ZrTi2N2O in I4mm, +1.5% equibiaxial strain in (100) | DFT (PBEsol) | lattice constant c 13.14 angstrom | crystal density 6.090 g/cm3 | mean nearest-neighbour distance 2.114 angstrom | smallest first-neighbour distance of oxygen 2.161 angstrom | largest O–ligand distance in the first coordination shell 2.315 angstrom | out-of-plane strain normal to (100) -1.213 %
tetragonal platinum(II) sulfide, -1.5% equibiaxial strain in (100) | DFT (PBEsol) | lattice constant c 5.977 angstrom | crystal density 10.46 g/cm3 | mean nearest-neighbour distance 2.288 angstrom | smallest first-neighbour distance of platinum 2.284 angstrom | largest Pt–ligand distance in the first coordination shell 2.299 angstrom | out-of-plane strain normal to (100) 1.475 % [observed: unstrained PtS (cooperite, P42/mmc): a = 3.47, c = 6.11 Å (298 K, X-ray diffraction), density = 10.2 g/cm³ (calculated from X-ray cell)]
GaAlB3N5 in R3m, +1.5% equibiaxial strain in (11-20) | DFT (PBEsol) | lattice constant c 35.09 angstrom | crystal density 4.134 g/cm3 | mean nearest-neighbour distance 1.636 angstrom | smallest first-neighbour distance of gallium 1.841 angstrom | largest Ga–ligand distance in the first coordination shell 1.919 angstrom | out-of-plane strain normal to (11-20) -0.795 %
TlGaBi2 in P4/mmm, uniaxially strained by +0.8% along [100] | DFT (PBEsol) | lattice constant c 4.999 angstrom | crystal density 10.36 g/cm3 | mean nearest-neighbour distance 3.332 angstrom | smallest first-neighbour distance of bismuth 3.332 angstrom | largest Bi–ligand distance in the first coordination shell 3.449 angstrom | strain averaged over the two transverse directions -0.468 %
Cu2AgAl2 in R-3m | DFT (PBEsol) (remark: doubtful) | lattice constant c 31.50 angstrom
LiPd in P-6m2 | DFT (PBEsol) (remark: doubtful) | lattice constant c 4.143 angstrom [observed: a = 2.751, c = 4.227 Å (diffraction)]
γ-CuTi-type ZrAg, -1.5% equibiaxial strain in (100) | DFT (r2SCAN) | lattice constant c 6.503 angstrom | crystal density 8.366 g/cm3 | mean nearest-neighbour distance 2.900 angstrom | smallest first-neighbour distance of zirconium 2.926 angstrom | largest Zr–ligand distance in the first coordination shell 3.544 angstrom | out-of-plane strain normal to (100) 1.819 % [observed: unstrained ZrAg (P4/nmm): a = 3.468, c = 6.603 Å (diffraction)]
Ru2Ir2Cu3Al7 in P4mm, +2.4% biaxial strain in the (100) plane | DFT (PBE) | lattice constant c 21.25 angstrom | crystal density 8.235 g/cm3 | mean nearest-neighbour distance 2.597 angstrom | smallest first-neighbour distance of iridium 2.583 angstrom | largest Ir–ligand distance in the first coordination shell 3.092 angstrom | out-of-plane strain normal to (100) -1.784 %
CaBe2Ge2-type SrPt2As2, uniaxially strained by +1.5% along [100] | DFT (PBE) | lattice constant c 9.892 angstrom | crystal density 10.11 g/cm3 | mean nearest-neighbour distance 2.702 angstrom | smallest first-neighbour distance of arsenic 2.523 angstrom | largest As–ligand distance in the first coordination shell 2.629 angstrom | strain averaged over the two transverse directions -0.540 %
double perovskite strontium nickel molybdate in I4/m, uniaxially strained by +3% along [100] | DFT (r2SCAN) | lattice constant c 7.840 angstrom | crystal density 5.739 g/cm3 | mean nearest-neighbour distance 2.070 angstrom | smallest first-neighbour distance of strontium 2.630 angstrom | largest Sr–ligand distance in the first coordination shell 2.960 angstrom [observed: unstrained Sr2NiMoO6 (I4/m): a = 5.547, c = 7.897 Å (295 K, neutron powder diffraction)]
Li2Ni3Ga in R-3m, +2% equibiaxial strain in (10-10) | DFT (PBEsol) | lattice constant c 11.89 angstrom | crystal density 5.540 g/cm3 | mean nearest-neighbour distance 2.494 angstrom | smallest first-neighbour distance of gallium 2.406 angstrom | largest Ga–ligand distance in the first coordination shell 2.414 angstrom | out-of-plane strain normal to (10-10) -1.350 %
Cu2CN2 in I4/mmm, -1.5% equibiaxial strain in (100) | DFT (PBEsol) | lattice constant c 9.199 angstrom | crystal density 4.718 g/cm3 | mean nearest-neighbour distance 1.573 angstrom | smallest first-neighbour distance of nitrogen 1.241 angstrom | largest N–ligand distance in the first coordination shell 1.241 angstrom | out-of-plane strain normal to (100) 1.929 %
silicon carbide (SiC) in P3m1, +2.4% equibiaxial strain in (10-10) | DFT (PBEsol) | lattice constant c 12.89 angstrom | crystal density 3.097 g/cm3 | mean nearest-neighbour distance 1.893 angstrom | smallest first-neighbour distance of carbon 1.892 angstrom | largest C–ligand distance in the first coordination shell 1.932 angstrom | out-of-plane strain normal to (10-10) -0.779 % [observed: unstrained SiC (4-layer polytype, P63mc): density = 3.2 g/cm³ (ceramic, sintered, mixed 4H/6H, powder with 1.69 wt% O)]
MgCdSSe in P3m1, -0.8% equibiaxial strain in (10-10) | DFT (PBE) | lattice constant c 6.810 angstrom | crystal density 3.934 g/cm3 | mean nearest-neighbour distance 2.546 angstrom | smallest first-neighbour distance of cadmium 2.559 angstrom | largest Cd–ligand distance in the first coordination shell 2.633 angstrom | out-of-plane strain normal to (10-10) 0.817 %
Zr2Co2In in P4/mbm, uniaxially strained by +1.5% along [100] | DFT (PBEsol) | lattice constant c 3.242 angstrom | crystal density 8.364 g/cm3 | mean nearest-neighbour distance 2.637 angstrom | smallest first-neighbour distance of zirconium 2.631 angstrom | largest Zr–ligand distance in the first coordination shell 2.691 angstrom | strain averaged over the two transverse directions -0.530 % [observed: unstrained Zr2Co2In (P4/mbm): a = 7.205, c = 3.316 Å (powder, X-ray diffraction)]
BiSbSe2Te in R3m, uniaxially strained by -2% along [1-100] | PBE+D3(BJ) | lattice constant c 29.04 angstrom | crystal density 7.155 g/cm3 | mean nearest-neighbour distance 2.925 angstrom | smallest first-neighbour distance of antimony 2.810 angstrom | largest Sb–ligand distance in the first coordination shell 2.975 angstrom | strain averaged over the two transverse directions 0.665 % [observed: unstrained BiSbSe2Te (R3m): a = 4.16, c = 29.41 Å (powder XRD of crushed crystals)]
TaCuBr2F in Pmmm | DFT (r2SCAN) (remark: doubtful) | lattice constant c 8.755 angstrom
Ba2ZrTiO6 in P4/mmm, +2% equibiaxial strain in (100) | DFT (PBEsol) | lattice constant c 4.188 angstrom | crystal density 6.055 g/cm3 | mean nearest-neighbour distance 2.186 angstrom | smallest first-neighbour distance of barium 2.842 angstrom | largest Ba–ligand distance in the first coordination shell 2.936 angstrom | out-of-plane strain normal to (100) -1.236 %
CdZnSn2Sb4 in I-4, uniaxially strained by -3% along [100] | DFT (PBE) | lattice constant c 13.15 angstrom | crystal density 5.492 g/cm3 | mean nearest-neighbour distance 2.745 angstrom | smallest first-neighbour distance of cadmium 2.829 angstrom | largest Cd–ligand distance in the first coordination shell 2.829 angstrom | strain averaged over the two transverse directions 1.074 %
InGaO3 in R3c, +2% biaxial strain in the (10-10) plane | DFT (PBEsol) | lattice constant c 14.09 angstrom | crystal density 6.818 g/cm3 | mean nearest-neighbour distance 1.985 angstrom | smallest first-neighbour distance of indium 2.122 angstrom | largest In–ligand distance in the first coordination shell 2.271 angstrom | out-of-plane strain normal to (10-10) -1.567 %
Si2CGe in R3m | DFT (PBE) (remark: doubtful) | lattice constant c 18.11 angstrom
Zr4ZnGeC2 in P-6m2, uniaxially strained by -1.2% along [11-20] | DFT (PBE) | lattice constant c 14.14 angstrom | crystal density 6.493 g/cm3 | mean nearest-neighbour distance 2.459 angstrom | smallest first-neighbour distance of carbon 2.290 angstrom | largest C–ligand distance in the first coordination shell 2.315 angstrom | strain averaged over the two transverse directions 0.344 %
Cd2SSe in P3m1, +2.4% equibiaxial strain in (10-10) | DFT (PBE) | lattice constant c 28.69 angstrom | crystal density 4.881 g/cm3 | mean nearest-neighbour distance 2.622 angstrom | smallest first-neighbour distance of cadmium 2.600 angstrom | largest Cd–ligand distance in the first coordination shell 2.723 angstrom | out-of-plane strain normal to (10-10) -2.453 %
Zn5S4Se in R3m, uniaxially strained by +1% along [1-100] | DFT (PBEsol) | lattice constant c 46.90 angstrom | crystal density 4.450 g/cm3 | mean nearest-neighbour distance 2.332 angstrom | smallest first-neighbour distance of zinc 2.317 angstrom | largest Zn–ligand distance in the first coordination shell 2.439 angstrom | strain averaged over the two transverse directions -0.251 %